Computed values

Cd<sub>3</sub>Pd<sub>3</sub>As<sub>2</sub> (Pm); DFT-PBEsol; enthalpy of formation: -0.22 eV per atom
InPt<sub>2</sub>As (Pmn2<sub>1</sub>); PET-OMat-S (machine-learned potential); enthalpy of formation: -0.39 eV per atom
lithium hydride (LiH) (Fm-3m); DFT-PBEsol; enthalpy of formation: -0.46 eV per atom [lab value: formation enthalpy = -21.61 kcal/mol (rock-salt, 298 K)]
NbTaC<sub>2</sub> (Imm2); SevenNet-0 (machine-learned potential); enthalpy of formation: -0.21 eV per atom
Y-114 (BaYCo<sub>4</sub>O<sub>7</sub>) (Cmc2<sub>1</sub>); PBE+U; enthalpy of formation: -2.12 eV per atom
Ga<sub>2</sub>ScN<sub>3</sub> (P3m1); DFT-PBEsol (remark: doubtful: it includes the strain energy of another functional's geometry); enthalpy of formation: -0.93 eV per atom
TiSi2O6 (C2); DFT-PBE; enthalpy of formation: -2.87 eV per atom
lead zirconate (PbZrO<sub>3</sub>) (Amm2); DFT-PBE; enthalpy of formation: -2.48 eV per atom
SnCoMn (P6<sub>3</sub>/mmc); optB86b-vdW (remark: doubtful: it includes the strain energy of another functional's geometry); enthalpy of formation: 0.03 eV per atom
Sn3HfO8 (P2); DFT-PBE (remark: doubtful: it includes the strain energy of another functional's geometry); enthalpy of formation: -2.06 eV per atom
alpha-titanium aluminum carbide 312; DFT-PBEsol; enthalpy of formation: -0.85 eV per atom
hafnium titanate (HfTiO<sub>4</sub>) (Pc); DFT-PBE (remark: doubtful: it includes the strain energy of another functional's geometry); enthalpy of formation: -3.21 eV per atom [lab value: HfTiO4 (orthorhombic alpha-PbO2 type, disordered, Pbcn): formation enthalpy = -2034 kJ/mol (powder, 298 K, oxide-melt solution calorimetry with tabulated oxide enthalpies)]
In<sub>2</sub>SbBr (P-6m2); rev-vdW-DF2; enthalpy of formation: -0.23 eV per atom
Tl<sub>2</sub>SbCl (P-6m2); rev-vdW-DF2; enthalpy of formation: -0.26 eV per atom
FeBi<sub>2</sub>LaO<sub>6</sub> (R3); DFT-PBE (remark: doubtful: it includes the strain energy of another functional's geometry); enthalpy of formation: -1.64 eV per atom
Ge2Mg2SeTe3 (P4/mmm); DFT (LDA); enthalpy of formation: -0.49 eV per atom
cubic CsMnF3 (Pm-3m); SCAN (remark: doubtful: it includes the strain energy of another functional's geometry); enthalpy of formation: -2.99 eV per atom
BAlN<sub>2</sub> (Cm); SevenNet-0 (machine-learned potential); enthalpy of formation: -1.03 eV per atom
Mg<sub>4</sub>SSe<sub>3</sub> (Cc); DFT-PBEsol; enthalpy of formation: -1.27 eV per atom
ZrHfC<sub>2</sub> (P4/mmm); PET-OMat-S (machine-learned potential); enthalpy of formation: -0.96 eV per atom
HfTi3O8 (C222); r²SCAN+D3(BJ)-ATM (remark: doubtful: it includes the strain energy of another functional's geometry); enthalpy of formation: -3.44 eV per atom
Al<sub>6</sub>Cu<sub>2</sub>NiMn<sub>3</sub> (P2/m); SevenNet-0 (machine-learned potential); enthalpy of formation: -0.32 eV per atom
Ni<sub>5</sub>CoIr<sub>2</sub>Si<sub>8</sub> (Pm); DFT-PBE; enthalpy of formation: -0.56 eV per atom
Bi<sub>2</sub>Zn<sub>3</sub>S<sub>2</sub>Cl<sub>8</sub> (C2/m); PET-OMAD-S+D3(BJ) (machine-learned potential); enthalpy of formation: -0.97 eV per atom